DFT results

1. CoPt$_{3}$Cu$_{5}$ [#42]: EAM (force field) cell volume per atom 12.1 A^3/atom
2. GdPdAl [P-62m], (10-10) surface, 18.5 Å film: hybrid DFT (HSE06) calculated E$_{gap}$ 0.00 eV
3. SrCa$_{3}$Rh(001) slab [#2], 7.0 Å thin film: r²SCAN+SOC surface energy 0.50 J m-2
4. Nb$_{5}$SiAs$_{2}$(101) slab [#140], 11.4 Å thin film: TM vacuum work function 4.01 eV
5. Sn2TiO4 [P42/mbc]: DFT (LDA) calculated largest energy gap near the Fermi level 0.985 eV, calculated highest occupied to lowest unoccupied eigenvalue gap 0.985 eV; vs observed: optical gap = 1.5 eV (roughly, the onset of the photovoltage, at an unstated temperature, by surface photovoltage spectroscopy, on a powder)
6. MnCo$_{2}$Zn [#225]: HSE03 calculated E$_{gap}$ 0.00 eV
7. Cu3Sn [P63/mmc], (0001) surface, 8.5 Å film: DFT (PBEsol) surface energy 1.11 J m-2
8. La$_{2}$HFCl$_{4}$ [#12]: SevenNet-0+D3(BJ) (machine-learned potential) (remark: doubtful: it relaxed to a cell whose proportions differ from the given one's by over 8%) G$_{VRH}$ 17.36 GPa, modulus of elasticity (Hill average) 44.71 GPa, frequency of the highest optical mode at Γ in the computed cell 1239 1/cm, energy of mixing ΔE$_{mix}$ (reference states: LaHCl$_{2}$ and LaFCl$_{2}$, both in space group P63/mmc) 4.770 meV/atom, VRH Poisson's ratio 0.288
9. MnPtSe$_{4}$ [#12], 2D slab, 1 layer thick: PBEsol+DMFT (remark: not the ground state) highest long-lived on-site d-electron moment in the paramagnetic (PM) phase 3.397 Bohr magnetons, instantaneous d-shell moment (maximum over sites) 3.603 Bohr magnetons
10. Mg4ScZn5 [P4/mmm]: DFT (r2SCAN) formation energy from the elements -0.15 eV/atom
11. La2Au4Al3Si [P-4m2], Pd substituting for Au (site 1 of 3), 1 in 16: DFT (PBEsol) mean density of states in a window of roughly ±0.4 eV centred on E$_{F}$ 0.514 states/eV per atom
12. Ru2B3 [P63/mmc], Cl substituting for B (6-fold site), 1 in 24: DFT (r2SCAN) a 2.949 Å, cell parameter along the c axis 12.78 Å, average bond length at the dopant site (6 nearest neighbors) 2.289 Å, per-atom volume change ΔV/V$_{0}$ 2.873 %